DFT-HSE06 predicts that TiRuRhIn(110) [F-43m] (6.6 Å thin film) has a near-Fermi-level density of states (DOS, window half-width ≈ 0.2 eV) of 0.458 states/eV per atom.
PET-OMAD-S (machine-learned potential) predicts that Ag3Cu [P63/mmc] has an atomic volume of 15 Å3/atom.
DFT-HSE06 predicts that Ni4In2SnBi5 [P-42m] has a near-Fermi-level density of states (DOS, window half-width ≈ 0.4 eV) of 0.420 states/eV per atom and a ΔH_mix relative to Ni2InSn3 (P42/mcm) and Ni2InBi3 (P42/mcm) of 23.50 meV per atom.
In the lab, bulk BaO (Fm-3m) shows a band gap of 3.95 eV. HISS gives the (10-10) surface of NiAs-type BaO [P63/mmc] (16.2 Å film) a computed energy gap of 2.2 eV.